SrNbO3 (Pm-3m): calculated and measured properties

Lattice constant a. Experiment gives 4.023 Å (cubic perovskite) and 4.02 Å (cubic perovskite). Calculations give 3.989 Å with LDA.